compound & space group & case & theory & remark & result & expt. \\
\hline
Ba$_{2}$W$_{3}$O$_{10}$ & C2/m & - & r2SCAN+rVV10 & - & bulk modulus 137 GPa & - \\
A15 Nb$_{3}$Ga & - & compare: mixture & GGA-PBEsol & - & GGA-PBEsol atomic volume 16.79 Å^3/atom; PBEsol formation energy -0.208 eV atom⁻¹ & volume = 17.21 Å³/atom (diffraction) \\
BeGa$_{2}$S$_{4}$ & I-42m & - & GGA-PBEsol & - & ionisation energy of a hydrogen-like donor 44.2 meV; effective Bohr radius of a hydrogenic donor 17.6 Å; total (electronic + ionic) dielectric constant ε$_{0}$ for screening of a point charge 9.2 & - \\
ordered SnTe$_{0.875}$Se$_{0.125}$ & R3m & - & HSE & - & theoretical band gap 0.00 eV & - \\
cubic dicalcium germanide & - & - & the study of doping limits (r2SCAN+rVV10, against HSE06's band edges) & - & p-type pinning level E$_{pin}$ − E$_{VBM}$ 0.36 eV; n-type doping limit below the conduction band minimum -1.07 eV & - \\
Li$_{2}$Mn$_{2}$O$_{3}$ & R-3m & - & r2SCAN+U & - & largest atomic magnetic moment 4.26 Bohr magnetons; magnetization 0.00 T; energy of the lowest non-ferromagnetic order relative to the ferromagnetic state -43 meV per magnetic atom & - \\
NiSnO3 & R3c & - & r2SCAN+U & - & largest atomic magnetic moment 1.68 Bohr magnetons; magnetization 0.00 T; energy of the lowest non-ferromagnetic order relative to the ferromagnetic state -17 meV per magnetic atom & - \\
cubic Laves phase LaNi$_{2}$ & - & - & r²SCAN & - & average volume per atom 16.3 Å^3/atom & volume = 15.86 Å³/atom (diffraction) \\
Al$_{2}$CS & I-42d & - & r2SCANh & - & theoretical E$_{g}$^dir 2.62 eV; density 2.69 g cm⁻³; E$_{compound}$ − E$_{competing}$ phases -21 meV atom⁻¹ & - \\
(010)-oriented brownmillerite-type Sr$_{2}$In$_{2}$O$_{5}$ surface & - & - & r2SCAN+rVV10 & about 1.2 eV less on a face of like energy & electron affinity χ from a semilocal functional 4.28 eV; ionisation potential from a semi-local functional 5.70 eV & - \\
Cs$_{2}$HgF$_{4}$ & I4/mmm & - & HSE & - & theoretical band gap 3.73 eV & - \\
Zr2TcAu & P4/mmm & - & r²SCAN & - & bulk modulus 160 GPa & - \\
BiNi$_{2}$O$_{4}$ & Fd-3m & - & r²SCAN & the magnetic order is undecided & magnetic moment 0.44 μB per atom & - \\
AgMg$_{2}$AlSe$_{4}$ & I-42m & - & DD-r2SCANH with spin-orbit coupling & - & excess of the smallest direct bandgap over the fundamental bandgap at the DD-r2SCANH level 0.00 eV & - \\
KIn$_{2}$Sb$_{2}$ & P6$_{3}$/mmc & - & r2SCAN+rVV10 & - & magnetic moment 0.00 μB per atom & - \\
W3B2 & P4/mbm & - & r²SCAN & - & elastic shear modulus 196 GPa; modulus of elasticity 495 GPa & - \\